When CdZrSi2O7 (space group No. 5) (-1.5% [100] uniaxial strain) is calculated with PBEsol, the calculated direct band gap is 3.794 eV. We ran PBE0 on AgAuSnO2 (space group No. 15) (in the AgAuPbO2 lattice) and found that its calculated direct band gap is 2.885 eV. When BAl3P4 (space group No. 38) is calculated with RS-DDH, the calculated direct band gap is 1.685 eV. We ran GW (G₀W₀@HSE06) on BaCaAg2As2 (space group P-3m1) and found that its calculated direct band gap is 0.498 eV. We ran optB88-vdW on C14H18Ag2Cl4N2 (space group C2/m) and found that its calculated direct band gap is 0.969 eV. We ran LDA on Na3GaI4 (space group No. 139) (-3% [110] uniaxial strain) and found that its calculated direct band gap is 1.934 eV. As measured, GeO2 (rutile, P42/mnm) has a band gap of 4.68 eV. We ran HSE06 on GeO2 (space group No. 12) and found that its calculated direct band gap is 5.601 eV. We ran HSE06 on SrCdCr2O8 (space group No. 119) and found that its calculated direct band gap is 3.853 eV. We ran LAK on MgCdZn2S4 (space group No. 160) (-1.5% (0001) biaxial strain) and found that its calculated direct band gap is 2.580 eV. We ran HSE06 on LuInSe2 (space group No. 160) and found that its calculated direct band gap is 2.245 eV. When Bi2Te3O10 (space group C2/c) (-0.75% biaxial strain in the (001) plane) is calculated with PBEsol, the calculated direct band gap is 2.369 eV. We ran HSE06+D3(BJ) on C8H10N2 (space group No. 14) (at 2 GPa) and found that its calculated direct band gap is 7.459 eV and its directionally averaged hole effective mass (harmonic mean) is 1.422 m0. Experimentally, MgZn2O3 (alloy, P63mc) has a band gap of 3.99 eV (film, optical transmission). We ran DD-r²SCANH on MgZn2O3 (space group P-3m1) and found that its calculated direct band gap is 4.221 eV. We ran HSE03 on Zn4ScAlO7 (space group No. 194) and found that its calculated direct band gap is 3.404 eV. We ran r²SCAN+rVV10 on MgCd3S3Se (space group No. 47) (+0.75% (100) biaxial strain) and found that its calculated direct band gap is 0.511 eV. When C6H5ClN2 (space group No. 2) is calculated with DD-RSH-CAM, the calculated direct band gap is 5.415 eV. We ran r²SCAN+D3(BJ)-ATM on C7H3F2N (space group P21/m) (at 1.5 GPa) and found that its calculated direct band gap is 3.486 eV. We ran HSE06 on 2H-BaNiO3 (space group No. 194) and found that its calculated direct band gap is 3.355 eV and its directionally averaged hole effective mass (harmonic mean) is 4.498 m0. We ran LDA on CH7P7O4 (space group No. 7) (+2% (100) biaxial strain) and found that its calculated direct band gap is 1.318 eV. When HfRuFeGe (space group No. 216) (in the TiRuFeGe lattice) is calculated with HSE06, the calculated direct band gap is 1.370 eV, the maximum spin magnetic moment on a single atom is 0.000 Bohr magnetons and the median photon energy of the optical transitions is 4.188 eV. We ran evGW0@PBEsol on B3P2As (space group P3m1) and found that its calculated direct band gap is 3.587 eV. In the lab, unstrained Ga2Se3 (β, Cc) shows a band gap of 1.98 eV (300 K, electrical). When beta-Ga2Se3 (+1% [010] uniaxial strain) is calculated with HSE06, the calculated direct band gap is 2.127 eV, the ΔE vs. the undeformed cell is 0.252 meV/atom and the uniaxial stress σ (positive in tension) is 0.425 GPa. We ran HSE06+D3(BJ) on Bi6S2Te7 (space group C2/m) (-1.5% biaxial strain in the (100) plane) and found that its calculated direct band gap is 0.808 eV. We ran r²SCAN+D3(BJ) on ZrTiSe2H2Br2 (space group R3m) (-2.25% biaxial strain in the (0001) plane, other dimensions held) and found that its calculated direct band gap is 1.583 eV. We ran DD-RSH-CAM on Na2ZnSnSe4 (space group No. 121) (at 4 GPa) and found that its calculated direct band gap is 2.883 eV. When Cs2HAuI6 (space group No. 139) is calculated with HSE12, the calculated direct band gap is 1.943 eV. Measurements on unstrained SnS2 (P-3m1) find a smallest direct gap of 2.88 eV (optical measurement). We ran PBEsol+D3 on 4H-SnS2 (+1% [11-20] uniaxial strain) and found that its calculated direct band gap is 1.609 eV. We ran HSE06@PBE on a two-dimensional crystal of HfSn2S6 (+1.2% in-plane biaxial strain) and found that its calculated direct band gap is 2.369 eV. We ran r²SCAN+D3(BJ) on XeC2O4F2 (space group No. 12) (at 1.5 GPa) and found that its calculated direct band gap is 3.953 eV. We ran LDA on KBaBi (space group No. 216) and found that its calculated direct band gap is 1.218 eV. In experiments on unstrained SrLaCuS3 (alloy, Pnma), the band gap is 1.86 eV (diffuse reflectance). When SrLaCuS3 (space group No. 63) (+1.6% [010] uniaxial strain) is calculated with GAM, the calculated direct band gap is 1.910 eV. We ran DD-r²SCANH on MgTiN2 (space group No. 156) and found that its calculated direct band gap is 2.919 eV.